Ga2AlAs2Sb (P3m1); PBEsol; lowest Γ-point phonon frequency excluding acoustic modes (imaginary reported as negative): 44.18 cm^-1
TaCo2Ag (Fm-3m); RPBE; ΔHf: 0.13 eV per atom
PbSiCSn (P3m1); rev-vdW-DF2; average volume per atom: 20.3 Å^3/atom
Hf3ZrC4 (Cmmm), -1.5% uniaxial strain along [100]; PBEsol; a: 6.439 Å; b lattice parameter: 9.264 Å; lattice parameter c: 3.282 Å; crystal density: 11.45 g/cm3; average distance from each atom to its closest neighbor: 2.296 Å; minimum first-shell distance around Hf: 2.288 Å
LuBiSc2O6 (P4/mmm); PBEsol; lowest Γ-point phonon frequency excluding acoustic modes (imaginary reported as negative): -231.1 cm^-1
La2Si3N4O3 (P-42_1m); PBE; ΘD (elastic): 571.6 K
ScInN2 (R-3m), -4.5% axial strain in the [0001] direction; MACE-MPA-0 (machine-learned potential); average volume per atom: 11.8 Å^3/atom
TaWO4 (P-6m2), biaxial ε∥ = +1.5%, (0001) plane; rVV10; a: 2.973 Å; lattice parameter c: 9.737 Å; crystal density: 9.554 g/cm3; average distance from each atom to its closest neighbor: 2.096 Å; minimum first-shell distance around W: 2.100 Å; maximum first-shell bond length around tungsten: 2.100 Å
LiScNi2O4 (P4/nmm); PBE+U; largest single-site spin moment (m_max): 1.720 Bohr magnetons
niningerite (magnesium sulfide); PBE; hole effective mass (harmonic mean over directions): 0.498 m₀
ZnAl2S4 (zinc thioaluminate), two-dimensional crystal; rev-vdW-DF2; CBM depth below vacuum: 3.51 eV
ZrSSe, two-dimensional crystal; GFN1-xTB (tight binding); lowest Γ-point phonon frequency excluding acoustic modes (imaginary reported as negative): 120.7 cm^-1
MnTe (P63/mmc); TPSS (remark: not the ground state); N(E) within ~0.2 eV of EF: 0.832 states/eV per atom; Fermi-surface average of vF: 3.808 10⁵ m/s; spin polarization near the Fermi level: -26.76 %; largest single-site spin moment (m_max): 3.682 Bohr magnetons [experiment: ordered moment 4.62 μB (for Mn, at 2 K, by neutron diffraction, on a single crystal)]
TiMoN2 (P-6m2), pressure: 4 GPa; PET-OMat-S (machine-learned potential); average volume per atom: 9.7 Å^3/atom
HfSSe (P3m1); PBE+D3(BJ); second-order elastic constant C33: 41.46 GPa; second-order elastic constant C44: 7.81 GPa
MgCr4S8 (R3m); LDA (remark: doubtful: it includes the strain energy of another functional's geometry); ΔHf: -0.75 eV per atom